First-principles data

Calculations on tetragonal Ti3Pt3Ge2Pb (No. 119) with r²SCAN yield an orientationally averaged effective hole mass (harmonic average) of 0.588 m_e.
With r²SCAN, we obtain for MgCdZn4Se2Te4 (C222) (+3.6% shear strain between [100] and [010]) (remark: without LO-TO splitting) a highest Γ-point phonon frequency of 287 cm⁻¹.
Calculations on trigonal ordered MoS0.25Te1.75 (No. 156) with r2SCAN+rVV10 yield a cell volume per atom of 24.6 Å^3/atom.
Calculations on tetragonal ScHfS (No. 129) with HSE06 yield a cell volume per atom of 19.7 Å^3/atom.
With HISS, we obtain for tetragonal In2GaAsSb2 (No. 115) (at p = 6 GPa) a calculated minimum direct band gap of 1.008 eV.
With PET-OMat-S+D3(BJ) (machine-learned potential), we obtain for CdI2-type SiS2 a κl,avg (300 K) of 27.62 W/(m K), a κph(300 K) perpendicular to the c axis of 40.22 W/(m K), a κph ∥ c at room temperature of 2.442 W/(m K) and a directionally averaged lattice thermal conductivity at room temperature without isotope scattering of 28.03 W/(m K).
Calculations on trigonal Si3C (No. 156) (at p = 15 GPa) with Tersoff (force field) yield a cell volume per atom of 12.9 Å^3/atom.
Calculations on orthorhombic SrAgCuSi2 (No. 22) with r²SCAN (remark: doubtful: the k-mesh, or the interpolation on it, may be too coarse) yield a unit-cell edge length a of 6.045 angstrom and a unit-cell edge length b of 6.081 angstrom.
With PET-MAD-S 1.6 (machine-learned potential), we obtain for trigonal Nb2V2CN3 (No. 156) a cell volume per atom of 9.9 Å^3/atom.
Calculations on orthorhombic SrPdGe3 (No. 42) with PBEsol yield a unit-cell edge length a of 6.295 angstrom, a unit-cell edge length b of 6.311 angstrom, a cell length c of 10.18 angstrom, a density of 6.766 g/cm³, a mean nearest-neighbour (NN) spacing of 2.647 angstrom and a mean Pd–neighbor distance (5 nearest neighbors) of 2.490 angstrom.
With optPBE-vdW, we obtain for orthorhombic Zr4PdAg (No. 65) a formation energy from the elements of -0.30 eV per atom.
With r2SCAN-L, we obtain for TiMoCAs (P-6m2) a DOS near EF (about ±0.2 eV) of 0.418 states/eV per atom.
With PBEsol, we obtain for SrAuSn (P4/nmm) a bulk modulus B of 46 GPa.
Calculations on PtSi2 (Fm-3m) with PET-OMat-S (machine-learned potential) yield a cell volume per atom of 16.6 Å^3/atom.
Calculations on monoclinic BaSrV2O7 (No. 5) with r2SCAN+D3(BJ) yield a formation energy from the elements of -3.00 eV per atom.
With PBEsol, we obtain for rhombohedral ordered In0.6Ga0.4As0.2Sb0.8 (No. 160) (in the In3Al2AsSb4 lattice) a lowest optical phonon frequency at Γ (imaginary shown as negative) of 27.04 cm⁻¹.
Calculations on B2 CoHf (Pm-3m) with PBEsol yield a magnetic moment of 0.22 Bohr magnetons per atom.
With HSE06, we obtain for hexagonal ScAuO2 (No. 194) ((0001) in-plane biaxial strain of -0.5%) a calculated minimum direct band gap of 2.964 eV.
Experiment gives CoPt (P4/mmm) a net moment of 1.2 μB/atom. Calculations on fct CoPt with AM05 yield a magnetic moment of 1.10 Bohr magnetons per atom.
With GFN1-xTB (tight binding), we obtain for Nb (Im-3m) (+0.75% uniaxial strain along [001]) an energy relative to the unstrained structure of 0.403 meV atom⁻¹ and a uniaxial stress (tension positive) of 0.642 GPa.
As measured, Cd0.5Zn0.5S0.5Se0.5 (wurtzite, P63mc) has a band gap of 2.45 eV (film, 300 K, optical transmission). Calculations on CdZnSSe (P-6m2) with HSE06 yield a calculated band gap of 1.16 eV.
Calculations on orthorhombic MoVB4 (No. 71) with PET-OMat-S (machine-learned potential) yield an arithmetic mean of the Voigt and Reuss shear moduli of 163.0 GPa, a Young's modulus (Voigt–Reuss–Hill average) of 407.8 GPa, a Poisson's ratio (Voigt–Reuss–Hill average) of 0.251, a longitudinal sound velocity vl (polycrystalline) of 8.819 km s⁻¹, a shear sound speed (polycrystalline) of 5.086 km s⁻¹ and an elastic-constant Debye temperature TD of 828.7 K.
Calculations on orthorhombic Ti2IrSi2 (No. 71) with PET-OMat-S (machine-learned potential) (remark: without LO-TO splitting) yield a highest Γ-point phonon frequency of 529 cm⁻¹.
With HSE06, we obtain for cubic Ba2OsH6 (No. 225) (remark: without LO-TO splitting) a highest Γ-point phonon frequency of 1867 cm⁻¹.
With EV93, we obtain for orthorhombic SnSi5C6 (No. 25) a me* of 0.29 m_e.
With SevenNet-0 (machine-learned potential), we obtain for L12 HfPt3 (No. 221) ((001) in-plane biaxial strain of -1.5%) an energy relative to the unstrained structure of 5.523 meV atom⁻¹ and a ⟨σ∥⟩ (tension positive) of -3.689 GPa.
With PBEsol, we obtain for CuPN2 (I-42d) (-2.4% biaxial strain in the (110) plane, other dimensions held) (remark: without LO-TO splitting) a highest Γ-point phonon frequency of 1028 cm⁻¹.
With PBEsol, we obtain for tetragonal Zr4FePd (No. 123) a bulk modulus B of 130 GPa.
Calculations on triclinic NSe2O (No. 2) (at p = 2 GPa) with rVV10 yield a lowest optical phonon frequency at Γ (imaginary shown as negative) of 44.21 cm⁻¹.
With LMBJ, we obtain for Cs2CaH4 (I4/mmm) a calculated band gap of 4.81 eV.
With r²SCAN, we obtain for rhombohedral Cd4SnTe5 (No. 160) a cell volume per atom of 37.2 Å^3/atom.
With r2SCAN+D3(BJ), we obtain for In4SSe3Te2 (R3m) (remark: without LO-TO splitting) a highest Γ-point phonon frequency of 247 cm⁻¹.